First-principles data

Within HSE06, In2STe2 in Fdd2 is found to have a calculated max. energy gap near E_F of 1.857 eV and a calculated energy gap between occupied and unoccupied states of 1.857 eV.

Within HLE16, monoclinic ordered Mg0.125Cd0.375Zn0.5O in Pm, No. 6 is found to have a calculated max. energy gap near E_F of 2.337 eV and a calculated energy gap between occupied and unoccupied states of 2.337 eV.

Within GW (G₀W₀@HSE06), a neutral phosphorus-site vacancy (site 1 of 2) in trigonal B3P2As in P3m1, No. 156 (24-atom cell) (remark: doubtful: the cell, or its vacuum, may be too small for this result) is found to have a calculated max. energy gap near E_F of 1.648 eV and a calculated energy gap between occupied and unoccupied states of 1.648 eV.

Within GW (G₀W₀@PBE), rhombohedral SrCsF3 in R-3c, No. 167 is found to have a calculated max. energy gap near E_F of 9.568 eV and a calculated energy gap between occupied and unoccupied states of 9.568 eV.

orthorhombic Al2SiO5 in Pnnm, No. 58 was studied in HLE17, where its calculated max. energy gap near E_F equals 6.141 eV and its calculated energy gap between occupied and unoccupied states equals 6.141 eV. In the lab, Al2SiO5 (Pnnm) shows a band gap of 9.2 eV (andalusite, 300 K, normal-incidence specular reflectance).

A neutral oxygen-site vacancy (site 3 of 6) in orthorhombic SnTi2Pb3O9 in Pmm2, No. 25 (30-atom cell) was studied in HSE06, where its calculated max. energy gap near E_F equals 2.188 eV and its calculated energy gap between occupied and unoccupied states equals 0.833 eV.

A neutral O vacancy (site 1 of 2) in ZnAl2SnO6 in R3 (40-atom cell) was studied in PBEsol+D3(BJ), where its calculated max. energy gap near E_F equals 1.891 eV and its calculated energy gap between occupied and unoccupied states equals 1.891 eV.

Within HSE06, an indium-for-aluminum substitution (site 1 of 2) in trigonal ordered Sc0.5Al0.5N in P3m1, No. 156 (1 in 8) is found to have a calculated max. energy gap near E_F of 4.428 eV and a calculated energy gap between occupied and unoccupied states of 4.428 eV.

A neutral interstitial copper atom in orthorhombic Mg2CaS3 in Immm, No. 71 (30-atom cell) was studied in HSE06, where its calculated max. energy gap near E_F equals 3.871 eV and its calculated energy gap between occupied and unoccupied states equals 0.000 eV.

A germanium-for-sulfur substitution (site 1 of 8) in monoclinic AsS2 in P21, No. 4 (1 in 16) was studied in HISS+SOC, where its calculated max. energy gap near E_F equals 1.713 eV and its calculated energy gap between occupied and unoccupied states equals 1.713 eV.

HfSn4Se10 in P-3m1 was studied in r²SCAN+D3(BJ), where its calculated max. energy gap near E_F equals 0.841 eV and its calculated energy gap between occupied and unoccupied states equals 0.841 eV.

monoclinic Ti2Lu2O7 in C2/m, No. 12 was studied in DSH, where its calculated max. energy gap near E_F equals 7.398 eV and its calculated energy gap between occupied and unoccupied states equals 7.398 eV.

Within N12-SX, Mn substituting for Te in hexagonal GaTe in P63/mmc (1 in 16) is found to have a calculated max. energy gap near E_F of 0.535 eV, a calculated energy gap between occupied and unoccupied states of 0.535 eV, a total spin moment m_s of the cell of 3 μB and a largest on-site spin moment of 3.732 μB. Measurements on GaTe (P63/mmc) find a smallest direct gap of 1.45 eV (film, optical transmission).

A strontium-for-magnesium substitution in orthorhombic RuMg2H4 in Cmcm, No. 63 (1 in 16) was studied in HSE06, where its calculated max. energy gap near E_F equals 1.583 eV and its calculated energy gap between occupied and unoccupied states equals 1.583 eV.

Within HSE06+D3(BJ), an arsenic-for-sulfur substitution in triclinic SiSSe in P-1, No. 2 (1 in 12) (remark: doubtful) is found to have a calculated max. energy gap near E_F of 1.679 eV.

rhombohedral Ag3K3As2 in R-3m, No. 166 was studied in r2SCAN, where its calculated max. energy gap near E_F equals 1.386 eV and its calculated energy gap between occupied and unoccupied states equals 1.386 eV.

Within HSE06, Sn substituting for P (next to 4 Al) in In2Al3P3As2 in Cm (6.67% Sn) is found to have a calculated max. energy gap near E_F of 1.359 eV and a calculated energy gap between occupied and unoccupied states of 0.000 eV.

Within HSE06, a selenium-for-tellurium substitution (site 4 of 4) in monoclinic ordered CdS0.2Te0.8 in Cm, No. 8 (1 in 12) is found to have a calculated max. energy gap near E_F of 1.397 eV and a calculated energy gap between occupied and unoccupied states of 1.397 eV.

A selenium-for-tellurium substitution in orthorhombic ordered Mg0.5Cd0.5S0.5Te0.5 in Pmm2, No. 25 (1 in 8) was studied in r2SCAN, where its calculated max. energy gap near E_F equals 1.562 eV and its calculated energy gap between occupied and unoccupied states equals 1.562 eV.

Within mBEEF, a neutral selenium-site vacancy in rhombohedral ordered MgSe0.5Te0.5 in R-3m, No. 166 (52-atom cell) is found to have a calculated max. energy gap near E_F of 0.685 eV and a calculated energy gap between occupied and unoccupied states of 0.685 eV.

Within r²SCANh, PbZrO3 in Pbam is found to have a calculated max. energy gap near E_F of 3.963 eV and a calculated energy gap between occupied and unoccupied states of 3.963 eV.

Within optB86b-vdW, rhombohedral TaLa2KO6 in R3, No. 146 is found to have a calculated max. energy gap near E_F of 3.768 eV and a calculated energy gap between occupied and unoccupied states of 3.768 eV.

A neutral S-on-Ge antisite in Sr4GeS5 in I4 (40-atom cell) was studied in DD-RSH-CAM, where its calculated max. energy gap near E_F equals 2.994 eV and its calculated energy gap between occupied and unoccupied states equals 2.994 eV.

Within GW (G₀W₀@r²SCAN), trigonal ordered Mg2Sn1.5Ge1.5O8 in P3m1, No. 156 is found to have a calculated max. energy gap near E_F of 4.742 eV and a calculated energy gap between occupied and unoccupied states of 4.742 eV.

Within HSE06, Br substituting for Se in AgZn2AlSe4 in I-42m (1 in 16) is found to have a calculated max. energy gap near E_F of 2.067 eV and a calculated energy gap between occupied and unoccupied states of 0.000 eV.

Within HSE06, an yttrium-for-scandium substitution in 2H-CuScO2 in P63/mmc, No. 194 (1 in 8) is found to have a calculated max. energy gap near E_F of 3.623 eV and a calculated energy gap between occupied and unoccupied states of 3.623 eV. Experimentally, undoped CuScO2 (phase not stated) has an optical gap of 3.3 eV.

Within HSE06, a sulfur-for-selenium substitution in rhombohedral Ga4HgAs4Se in R3m, No. 160 (1 in 4) is found to have a calculated max. energy gap near E_F of 1.016 eV and a calculated energy gap between occupied and unoccupied states of 1.016 eV.

Within PBEsol+D3, a neutral oxygen-site vacancy (site 2 of 4) in tetragonal Lu2Si2O7 in P41212, No. 92 (44-atom cell) is found to have a calculated max. energy gap near E_F of 2.775 eV and a calculated energy gap between occupied and unoccupied states of 2.775 eV. In experiments on undoped Lu2Si2O7 (C2/m), the optical gap is 7.15 eV (10 K, exciton peak in synchrotron VUV luminescence excitation).

Within M06-HF, a sulfur-for-oxygen substitution (site 2 of 2) in trigonal Cu2ScYO4 in P-3m1, No. 164 (1 in 16) is found to have a calculated max. energy gap near E_F of 10.13 eV and a calculated energy gap between occupied and unoccupied states of 10.13 eV.

Within HSE06, tetragonal PtS in P42/m, No. 84 is found to have a calculated max. energy gap near E_F of 1.254 eV and a calculated energy gap between occupied and unoccupied states of 1.254 eV. In the lab, PtS (tetragonal, B17, P42/mmc) shows an optical gap of 0.8 eV (polycrystal).

Within HSE06, W substituting for Cr (site 3 of 3) in Ba5Cr5O14 in P-3m1 (1 in 5) (remark: not the ground state) is found to have a calculated max. energy gap near E_F of 2.217 eV, a calculated energy gap between occupied and unoccupied states of 2.217 eV, a total spin moment m_s of the cell of 10 μB and a largest on-site spin moment of 2.855 μB.

Within LDA, Hf substituting for Ga in Ga2Te5 in I4/m (1 in 8) is found to have a calculated max. energy gap near E_F of 0.838 eV and a calculated energy gap between occupied and unoccupied states of 0.000 eV. Experiment gives Ga2Te5 (I4/m) a smallest direct gap of 1.36 eV (film, optical absorption corrected for scattering).